PBE+D3 predicts that antifluorite potassium telluride (+2% biaxial strain in the (001) plane) (remark: doubtful) has a reciprocal of the direction-averaged inverse hole effective mass of 2.404 m0.

GGA-PBEsol gives ScGaAl2N4 (P-42m) (+1.2% biaxial strain in the (001) plane) an ε_⊥ (normal to the (001) plane) of -1.540 %.

GGA-PBEsol predicts that ScPt2 (Fd-3m) has a D_calc of 14.12 g/cm^3, a ⟨d_NN⟩ of 2.776 angstrom, an a-axis lattice constant of 7.425 angstrom and a mean distance between the platinum site and the 6 closest atoms of 2.625 angstrom.

GGA-PBEsol predicts that AgW3 (Pm-3m) has an a-axis lattice constant of 3.969 angstrom, a D_calc of 17.51 g/cm^3 and a ⟨d_NN⟩ of 2.806 angstrom.

r²SCAN gives full-Heusler SnNi2Ti a formation energy from the elements of -0.44 eV atom⁻¹. Experimentally, it has a formation enthalpy of -187 kJ/mol (298 K, direct reaction calorimetry).

GGA-PBEsol gives SrBa3O4 (Pm-3m) a Debye temperature (elastic) of 324.3 K.

GGA-PBEsol predicts that hexagonal tantalum diboride has a volume per atom of 9.0 Å³ per atom. Experimentally, it has a volume of 8.93 Å³/atom (diffraction).

PBE+rVV10L predicts that zincblende boron phosphide (at 10 GPa) has a volume per atom of 11.1 Å³ per atom. In experiments on BP (F-43m) at ambient pressure, the volume is 11.68 Å³/atom (diffraction).

GGA-PBEsol gives SnPb2Se3 (I4/mmm) a volume per atom of 27.7 Å³ per atom.

GGA-PBEsol gives B1 lanthanum monosulfide (-1% biaxial strain in the (001) plane) a phonon-limited in-plane resistivity ρ_ab at room temperature of 13.22 μΩ·cm, a c-axis resistivity due to electron-phonon scattering at room temperature of 14.40 μΩ·cm, a λ_e-ph of 0.360 and an electronic MFP λ_e (T = 300 K) of 8.454 nm. In experiments on unstrained LaS (Fm-3m), the resistivity is 25 μΩ cm (295 K). In experiments on unstrained LaS (NaCl type, Fm-3m), the resistivity is 30 μΩ cm.

r²SCAN predicts that D022 Ga3Nb has an average DOS within approximately ±0.2 eV of the Fermi level of 0.138 states/eV per atom, a directionally averaged bare plasma frequency of 2.127 eV, a ħω_p,ab of 2.054 eV, a bare c-axis plasma frequency ω_p,c of 2.267 eV, an orientationally averaged ρλ figure of merit of 52.69 10⁻¹⁶ Ω m² and a ρ_0λ within the basal plane of 61.93 10⁻¹⁶ Ω m².

GGA-PBEsol predicts that rutile tungsten dioxide has an a-axis lattice constant of 4.968 angstrom, a cell parameter along the c axis of 2.675 angstrom, a D_calc of 10.86 g/cm^3, a ⟨d_NN⟩ of 1.969 angstrom and an average distance from W to its 6 nearest neighbors of 2.018 angstrom. In the lab, WO2 (monoclinic, P21/c) shows a density of 10.82 g/cm³ (X-ray density).

GGA-PBEsol gives NaCl-type tin arsenide (at 3 GPa) an electronic MFP λ_e (T = 300 K) of 15.14 nm.

GGA-PBEsol predicts that KO3Br (R3m) (+1.2% biaxial strain in the (0001) plane) (remark: without LO-TO splitting) has a maximum zone-center phonon frequency (no LO-TO splitting) of 769 cm-1.

LDA gives Al2NiMo (Fm-3m) (remark: without LO-TO splitting) a maximum zone-center phonon frequency (no LO-TO splitting) of 333 cm-1.

GGA-PBEsol predicts that rocksalt lead telluride (Fm-3m) has an a-axis lattice constant of 6.442 angstrom, a D_calc of 8.318 g/cm^3, a ⟨d_NN⟩ of 3.221 angstrom and an average distance from Te to its 6 nearest neighbors of 3.221 angstrom. In experiments on it, a = 6.46 Å (cubic, 298 K) and the density is 8.164 g/cm³ (cubic, 298 K).